Simulation summary

At the r²SCAN level, MgCdSiS4 (I-4) shows a formation energy from the elements of -1.00 eV/atom.
According to HSE06, MgAl2O4 (R3m) has a formation energy from the elements of -3.05 eV/atom. As measured, MgAl2O4 (Fd-3m) has a formation enthalpy of -2299.1 kJ/mol (298.15 K, oxide melt solution calorimetry).
According to r²SCAN+rVV10, CdPbPo2 (P-421m) has a formation energy from the elements of -0.24 eV/atom.
According to r²SCAN+rVV10, K2Os2O3F9 (R3) has a formation energy from the elements of -2.14 eV/atom.
According to r²SCAN, Li2NiGeO4 (Imma) has a formation energy from the elements of -1.86 eV/atom.
At the r²SCAN+U level, CuVO4 (Imma) shows a formation energy from the elements of -1.57 eV/atom.
At the r²SCAN+U level, CsFeTiO4 (I-4) shows a formation energy from the elements of -2.44 eV/atom.
At the PBE level, Na3(BF4)I2 (Cmc21) shows a formation energy from the elements of -2.25 eV/atom.
At the PBE level, RbMoF6 (P42/mcm) shows a formation energy from the elements of -2.69 eV/atom. When RbMoF6 (R-3) is measured, the formation enthalpy is -2099 kJ/mol, or -2.719 eV/atom (298 K, alkaline hypochlorite hydrolysis calorimetry).
At the HSE06 level, Ba4Sr2Ta2O11 (P1) shows a formation energy from the elements of -3.01 eV/atom.
At the r²SCAN level, Ca2CuO3 (Immm) shows a formation energy from the elements of -2.42 eV/atom.
At the r²SCAN level, GdNb3WC5 (R3m) shows a formation energy from the elements of -0.42 eV/atom.